YGaCl6 (R-3) / r²SCAN / ΔHf -1.88 eV atom⁻¹
gadolinium dicarbide (No. 15) / rMS-RPBEl (remark: doubtful: it includes the strain energy of another functional's geometry) / ΔHf -0.23 eV atom⁻¹; vs experimental value: GdC2 (I4/mmm): formation enthalpy = -25 kcal/mol (298 K)
PdPtAu7 (P-31m) / r²SCAN / ΔHf -0.02 eV atom⁻¹
ordered In0.125Al0.875As (No. 25) / PET-OMAD-S (machine-learned potential) / ΔHf -0.40 eV atom⁻¹
Al8P4As3Sb (P3m1) / r²SCAN / ΔHf -0.60 eV atom⁻¹
tantalum vanadium cobalt germanide (TaV3Co4Ge4) (No. 6) / r²SCAN / ΔHf -0.28 eV atom⁻¹
C2 Cd1 Fe1 O6 (No. 148), ferromagnetic order / r2SCAN+rVV10 / ΔHf -1.50 eV atom⁻¹
lanthanum lutetium scandium oxide (La3LuSc2O9) (No. 156) / r²SCAN / ΔHf -3.66 eV atom⁻¹
barium strontium hafnium sulfide (BaSrHfS4) (No. 63) / rev-vdW-DF2 / ΔHf -2.11 eV atom⁻¹
O1 Pb1 Te1 Zn1 (No. 186) / MACE-MPA-0 (machine-learned potential) / ΔHf -0.87 eV atom⁻¹
Bi1 P1 Sc2 (No. 194) / TM / ΔHf -1.13 eV atom⁻¹
tin platinum sulfide (SnPt3S8) (No. 12) / rev-vdW-DF2 / ΔHf -0.50 eV atom⁻¹
Nd2 O12 Pb2 W2 Zn1 (No. 148) / GGA-PBEsol / ΔHf -2.31 eV atom⁻¹
magnesium scandium selenide (Mg4ScSe5) (No. 139) / r²SCAN / ΔHf -1.50 eV atom⁻¹
S1 Se5 Sn7 Te1 (No. 160) / GGA-PBEsol / ΔHf -0.43 eV atom⁻¹
Se1 Te1 (No. 225) / PET-OMAD-S (machine-learned potential) / ΔHf 0.01 eV atom⁻¹
Ta2Co8NiGa intermetallic (No. 156) / GGA-PBEsol / ΔHf -0.13 eV atom⁻¹
La2 N2 Se2 Zr1 (No. 139) / GGA-PBEsol / ΔHf -1.86 eV atom⁻¹
barium lanthanum niobium oxide (BaLa2Nb2O9) (No. 139) / r²SCAN / ΔHf -3.40 eV atom⁻¹
CsCl-type NiHf / RPA@r2SCAN (remark: doubtful: it includes the strain energy of another functional's geometry) / ΔHf -0.38 eV atom⁻¹; vs experimental value: NiHf (Cmcm): formation enthalpy = -96.6 kJ/mol, or -0.5006 eV/atom (298 K, direct synthesis calorimetry)
lanthanum silver sulfide (LaAg5S4) (No. 12) / HSE (remark: doubtful: it includes the strain energy of another functional's geometry) / ΔHf -0.68 eV atom⁻¹
barium calcium ruthenium selenide (Ba3CaRu2Se9) (No. 164) / GGA-PBEsol / ΔHf -0.94 eV atom⁻¹
Zr2Co2Cu intermetallic (No. 71) / GGA-PBEsol / ΔHf -0.31 eV atom⁻¹
Ta3Co3Al2 intermetallic (No. 155) / LDA (remark: doubtful: it includes the strain energy of another functional's geometry) / ΔHf -0.22 eV atom⁻¹
indium ruthenium aluminum oxide (In2RuAlO6) (No. 148) / GGA-PBEsol / ΔHf -1.70 eV atom⁻¹
silver aluminum tin selenide (AgAlSnSe4) (No. 82) / PET-OMAD-S (machine-learned potential) / ΔHf -0.46 eV atom⁻¹
La2IrRu2Ni intermetallic (No. 12) / optPBE-vdW / ΔHf -0.40 eV atom⁻¹
Ni2In-type CaH2 (P63/mmc), started as Cmcm / HSE / ΔHf -0.55 eV atom⁻¹; vs experimental value: CaH2 (Pnma): formation enthalpy = -181.5 kJ/mol (single crystal, 298 K)
Au2Cu3NiBi2 intermetallic (No. 38) / MACE-MPA-0 (machine-learned potential) / ΔHf 0.09 eV atom⁻¹
Be1 Ge1 Na2 O4 (No. 82) / SevenNet-0 (machine-learned potential) / ΔHf -2.06 eV atom⁻¹
Ti3Co2Cu intermetallic (No. 123) / HSE / ΔHf -0.03 eV atom⁻¹
VO (R-3m), started as R-3m / LDA (remark: doubtful: it includes the strain energy of another functional's geometry) / ΔHf -2.01 eV atom⁻¹; vs experimental value: VO (face-centred cubic, Fm-3m): formation enthalpy = -431.8 kJ/mol (298 K)